Computed values

crystal & space group & case & expt. & method & remark & result \\
\hline
Au$_{3}$Ni$_{4}$ & C2/m, No. 12 & - & - & mBEEF & - & near-Fermi-level density of states (DOS, window half-width ≈ 0.2 eV) 0.758 states/eV per atom; spin polarization P close to the Fermi level -65.09 %; largest single-site spin moment (m$_{max}$) 0.857 μB \\
Li$_{3}$N & P6/mmm, No. 191 & - & - & DFT (LDA) & doubtful: it includes the strain energy of another functional's geometry & energy relative to the Pm$\bar{3}$m phase -16.86 meV per atom \\
HfZrZn$_{4}$ & Immm, No. 71 & - & - & vdW-DF3-opt1 & doubtful: it includes the strain energy of another functional's geometry & E$_{form}$ -0.29 eV atom⁻¹ \\
CoNi2Al3 & P4/mmm & - & - & LAK & doubtful: it includes the strain energy of another functional's geometry & E$_{form}$ -0.54 eV atom⁻¹ \\
C$_{8}$H$_{6}$Br$_{4}$ & P$\bar{1}$, No. 2 & - & - & r2SCAN+D3(BJ) & - & E$_{form}$ -0.12 eV atom⁻¹ \\
Mo3Pt12Al & P4/mmm & on the lattice of Cr3Pt12Al & - & PBEsol+DMFT & - & theoretical E$_{g}$ 0.00 eV \\
SrO$_{2}$ & Pnma, No. 62 & biaxially strained by -0.8% in the (001) plane & unstrained SrO2 (I4/mmm): density 4.78 g/cm³ & DFT-PBEsol & - & lattice parameter a 8.116 Å; lattice parameter b 4.829 Å; c lattice constant 5.218 Å; mass density 3.885 g cm⁻³; average nearest-neighbor distance 1.819 Å; minimum first-shell coordination distance d$_{min}$ of O 1.486 Å \\
TlAu$_{2}$PO$_{4}$ & I$\bar{4}$2m, No. 121 & - & - & DFT (r2SCAN) & - & E$_{form}$ -1.06 eV atom⁻¹ \\
9R-BaRuO$_{3}$ & - & biaxially strained by +1% in the (0001) plane & - & DFT-PBEsol & - & near-Fermi-level density of states (DOS, window half-width ≈ 0.4 eV) 0.601 states/eV per atom; elastic strain energy 1.602 meV per atom; average of the two in-plane principal stresses (tension taken as positive) 2.187 GPa \\
Co2NiPd & P21/m & - & - & vdW-DF-C09 & - & theoretical E$_{g}$ 0.00 eV \\
Ti4CuNi & P4/mmm & - & - & hybrid DFT (HSE06) & - & near-Fermi-level density of states (DOS, window half-width ≈ 0.2 eV) 0.487 states/eV per atom; VRH shear modulus G 59.09 GPa; polycrystalline Young's modulus (Hill) 155.6 GPa; elastic stiffness c11 234.8 GPa; elastic stiffness c12 77.73 GPa; elastic stiffness c13 120.4 GPa \\
Zr3TaSn2 & P-3m1 & - & - & DFT-PBEsol & - & E$_{form}$ -0.40 eV atom⁻¹ \\
Sr2SnI6 & R-3m & at 1 GPa & - & rev-vdW-DF2 & - & average volume per atom 41.1 Å3/atom \\
Ti4CoCu3 & I4mm & -0.8% biaxial strain in the (001) plane & - & DFT-PBEsol & - & near-Fermi-level density of states (DOS, window half-width ≈ 0.2 eV) 0.812 states/eV per atom; elastic strain energy 0.795 meV per atom; average of the two in-plane principal stresses (tension taken as positive) -1.219 GPa \\
Sc$_{3}$Pt$_{2}$Ga & Immm, No. 71 & +1% biaxial (010) strain at constant perpendicular cell length & - & SevenNet-0 (machine-learned potential) & - & elastic strain energy 2.644 meV per atom; average of the two in-plane principal stresses (tension taken as positive) 2.156 GPa \\
Hf$_{3}$Ge$_{2}$ & P4/mbm, No. 127 & at 5 GPa & - & HSE03 & - & near-Fermi-level density of states (DOS, window half-width ≈ 0.2 eV) 0.536 states/eV per atom \\
In$_{2}$Al$_{3}$PAs$_{4}$ & Imm2, No. 44 & biaxially strained by +2% in the (001) plane & - & WC & - & average volume per atom 25.2 Å3/atom \\
ZnCdP$_{8}$ & P$\bar{1}$, No. 2 & constrained to the ZnCdAs$_{8}$ lattice & - & DFT-PBEsol & - & average nearest-neighbor distance 2.319 Å; average distance from the P site to the atoms in its nearest-neighbour shell 2.400 Å \\
V$_{5}$Al$_{2}$C$_{3}$ & R$\bar{3}$m, No. 166 & +3% shear, axes [1$\bar{1}$00] and [11$\bar{2}$0] & - & DFT-PBEsol & - & near-Fermi-level density of states (DOS, window half-width ≈ 0.2 eV) 0.506 states/eV per atom; elastic strain energy 4.714 meV per atom; tangential stress 4.599 GPa \\
GeS2 & I-42d & +2% biaxial strain in the (100) plane & - & DFT (LDA) & - & elastic strain energy 3.916 meV per atom; average of the two in-plane principal stresses (tension taken as positive) 1.394 GPa \\
SnGeSi$_{6}$ & C2, No. 5 & C2 site ordering & - & hybrid DFT (HSE06) & doubtful: it includes the strain energy of another functional's geometry & ΔE vs. I$\bar{4}$ order -1.869 meV per atom \\
C$_{6}$H$_{16}$ClN & P31c, No. 159 & - & - & r2SCAN+D3(BJ) & - & minimum optical phonon frequency ω$_{min}$ at the Γ point (imaginary modes negative) 44.01 1/cm \\
La$_{4}$Ti$_{3}$O$_{12}$ & R$\bar{3}$, No. 148 & +1.6% biaxial (0001) strain at constant perpendicular cell length & unstrained La4Ti3O12 (R-3): band gap 3.95 eV (powder, diffuse reflectance onset) & GW (G₀W₀@HSE06) & - & theoretical E$_{g}$ 4.89 eV \\
Li2HgSiS3Se & Cm & - & - & hybrid DFT (HSE06) & - & theoretical E$_{g}$ 2.72 eV \\